How well do first-principles methods describe C3H5LiO2 (P21/c)?

### Volume
| source | value | notes |
|---|---|---|
| experiment | 9.36 Å³/atom | 160 K, diffraction |
| experiment | 9.64 Å³/atom | 298 K, diffraction |
| experiment | 9.30 Å³/atom | 100 K, diffraction |
| r2SCAN+rVV10 | 8.85 Å³/atom | calculated |